## rhombohedral Mg₃CdZn₃O₇ (space group No. 160), +2.4% isotropic strain within the (0001) plane
HSE06 results
computed direct band gap: 2.163 eV

## rhombohedral V₃W₃Sb₂ (space group No. 155)
r2SCAN results
cell volume per atom: 15.7 Å^3/atom

## tetragonal Pt₄Cd₃Al (space group No. 139)
optPBE-vdW results
density of electronic states g(E) within roughly 0.2 eV on either side of the Fermi level: 0.234 states/eV per atom
Hill shear modulus: 48.56 GPa
aggregate Young's modulus Y (VRH): 131.1 GPa
elastic modulus C11: 188.5 GPa
elastic modulus C12: 126.6 GPa
elastic modulus C13: 119.5 GPa

## Ta2W3Al2 (space group R-3m)
PET-OMat-S (machine-learned potential) results
Hill shear modulus: 44.52 GPa
aggregate Young's modulus Y (VRH): 124.2 GPa
elastic modulus C11: 312.2 GPa
elastic modulus C12: 166.7 GPa
elastic modulus C13: 103.0 GPa
elastic modulus C33: 407.9 GPa

## Pb3O4 (space group Pbam), +1% biaxial strain in the (001) plane
r2SCAN+rVV10 results
cell volume per atom: 16.7 Å^3/atom
lab value: unstrained Pb3O4 (P42/mbc): volume = 18.20 Å³/atom (293 K, diffraction)

## monoclinic Fe₃Pt (space group No. 10)
r2SCAN results
remark: doubtful: it includes the strain energy of another functional's geometry
formation energy per atom: -0.13 eV per atom

## triclinic C₃₀H₃₆Br₂N₂O₄ (space group No. 2), pressurized to 0.5 GPa
rVV10 results
remark: doubtful: the cell isn't fully relaxed
frequency of the lowest Γ-point optical mode (negative values denote imaginary frequencies): 32.57 cm^-1

## BiI3-type ferric chloride
MS2 results
remark: not the ground state
computed band-gap energy: 0.00 eV

## monoclinic MnAt₂ (space group No. 12)
TPSSh results
maximum spin magnetic moment on a single atom: 4.470 μB

## tetragonal Pb₂CdNSb (space group No. 123)
PBEsol results
cell volume per atom: 23.4 Å^3/atom

## tetragonal RhCo₂Ir₂Al₅ (space group No. 123), lattice parameters set to RhCo₂Ni₂Al₅ values
LAK results
total magnetic moment per atom: 0.07 μB per atom

## Sn2Pb2HgSe5 (space group Cm)
PBEsol results
formation energy per atom: -0.40 eV per atom

## monoclinic HfTaNb₂W₄ (space group No. 12)
r2SCAN results
Hf-site bond length averaged over the 8 nearest neighbours: 2.829 Å

## tetragonal Ta₃V₄ (space group No. 139)
MACE-MPA-0 (machine-learned potential) results
cell volume per atom: 15.4 Å^3/atom

## CaTe (space group Pm-3m), at 0.5 GPa
MS-B86bl results
cell volume per atom: 30.5 Å^3/atom
lab value: CaTe (Fm-3m) at ambient pressure: volume = 31.93 Å³/atom (diffraction)

## tetragonal TaRu, -1% isotropic strain within the (100) plane
PBEsol results
cell volume per atom: 15.4 Å^3/atom
lab value: unstrained TaRu (P4/mmm): volume = 15.37 Å³/atom (diffraction)

## wurtzite cadmium telluride
r2SCAN results
effective mass of electrons: 0.09 m_e
lab value: CdTe (F-43m): electron mass = 0.11 m_e (density-of-states)

## triclinic C₉H₅N (space group No. 2), pressurized to 1 GPa
optB88-vdW results
computed band-gap energy: 2.79 eV

## monoclinic C₂₄H₁₆S₂ (space group No. 4), pressurized to 1 GPa
rVV10 results
frequency of the lowest Γ-point optical mode (negative values denote imaginary frequencies): -99.10 cm^-1

## Cd3SSe2 (space group P3m1), +3.6% uniaxial strain along [0001]
PBEsol results
cell volume per atom: 27.2 Å^3/atom

## PbBF5 (space group Pmn21)
MGGAC results
median photon energy hν for optical transitions: 9.848 eV

## orthorhombic Ti₂V₂CN₃ (space group No. 65), uniaxial [001] strain of +3.6%
r2SCAN results
distance from Ti to its farthest first-shell neighbor: 2.126 Å
average strain perpendicular to the loading direction: -0.764 %

## monoclinic Ti₅S₄Se₆ (space group No. 12), C2/m site ordering, fraction of unlike pairs = 53%
vdW-DF-C09 results
density of electronic states g(E) within roughly 0.4 eV on either side of the Fermi level: 0.317 states/eV per atom

## trigonal NbRe₃Se₆Te₂ (space group No. 156)
OFR2 results
density of electronic states g(E) within roughly 0.4 eV on either side of the Fermi level: 0.778 states/eV per atom